Crystal; Space group; System; Method; B_0 [GPa]; experimental value
HfV3Si4; Pm; -; PET-OMat-S (machine-learned potential); 165; -
Ba4CdO5; I4/mmm; -; SevenNet-0 (machine-learned potential); 54; -
Al2InAsSb2; P3m1; on the lattice of GaAl2AsSb2; PET-OMAD-S (machine-learned potential); 67; -
B1 aluminium nitride; -; -; GGA-PBE; 252; bulk modulus = 295 GPa (powder, diamond anvil cell equation of state)
B3AlP3As; P3m1; -; GFN1-xTB (tight binding); 121; -
MgTeO4; Cmcm; -; MACE-MPA-0 (machine-learned potential); 53; -
intermetallic ZrW2Mo; P2/m; -; RPBE; 215; -
ordered AlP0.5As0.5; Cm; -; GGA-PBEsol; 79; -